Compound, Space group, Case, Functional, Remark, Result, experiment
TiMoP2, "Imm2, no. 44", "Cl_P defect (next to 4 Mo and 2 Ti), 1 out of 18", DFT-PBEsol, -, density of states within about 0.4 eV of the Fermi level 0.339 states/eV per atom, -
skutterudite CoP3, -, "Cu_Co defect, 1 out of 8", DFT-PBEsol, -, lattice constant a 7.676 Å; mean distance from the doped site to its 6 nearest neighbours 2.304 Å; change in volume per atom 1.458 %, -
TaNbSSe3, "P3m1, no. 156", "Lu_Ta defect, 1 out of 4", PET-OMat-S (machine-learned potential), doubtful: it includes the strain energy of another functional's geometry, substitution energy -0.44 eV, -
ScInGa2O6, "Cm, no. 8", -, DFT-r2SCAN, doubtful: it includes the strain energy of another functional's geometry, energy of mixing from InGaO3 and ScGaO3 in the C2/m structure 4.694 meV/atom, -
MnP-type MoAs, -, "(001) facet, 6.4-Å-thick slab", DFT-PBE, -, work function 4.62 eV, -
AgCoAlO3, Imm2, -, CHGNet 0.3.0 (machine-learned potential), not the ground state, elastic Debye temperature 283.9 K, -
In2GaAlO6, "R3, no. 146", "Si_Al defect, 1 out of 4", PET-OMat-S (machine-learned potential), -, substitution energy 1.81 eV, -
FeF2, "P42/mnm, no. 136", "(001) facet, 4.2-Å-thick slab", DFT-PBEsol, not the ground state, magnetic moment 1.33 μB/atom, -
ScInN2, "P4/mmm, no. 123", -, DFT-PBE, -, formation energy -0.71 eV/atom, -
HfZrNb2O8, P422, -, DFT-PBE, -, lattice constant a 5.134 Å; lattice constant c 5.084 Å; density 7.230 g/cm³; mean distance to the nearest neighbour 2.015 Å; mean distance from Nb to its 4 nearest neighbours 1.977 Å, -
IrCoGeSi, "P21, no. 4", "(001) facet, 9.6-Å-thick slab", DFT-PBE, -, work function 4.51 eV, -
HfSnS4, "Imma, no. 74", -, MACE-MPA-0 (machine-learned potential), -, formation energy -0.95 eV/atom, -
Tl2ClI, "Amm2, no. 38", "ultrathin sheet, layer count 3", DFT-PBEsol, doubtful, electron affinity 3.53 eV, -
WSSe, "R3m, no. 160", "ultrathin sheet, layer count 2", PBE0@PBE, -, calculated band gap 2.23 eV, "WSSe (R3m): optical gap 1.84 eV (film, 1 layer, photoluminescence band centre)"
WMoSTe3, "Pmc21, no. 26", -, PBE0@PBE, -, calculated band gap 1.66 eV, -
beta-Si3N4, "P63/m, no. 176", "C_N defect (site 1 of 2), 12.5% C doping", DFT (LDA), -, calculated widest gap near the Fermi level 2.377 eV; calculated gap between filled and empty levels 0.000 eV, undoped Si3N4 (amorphous): band gap 5.0 eV (298 K)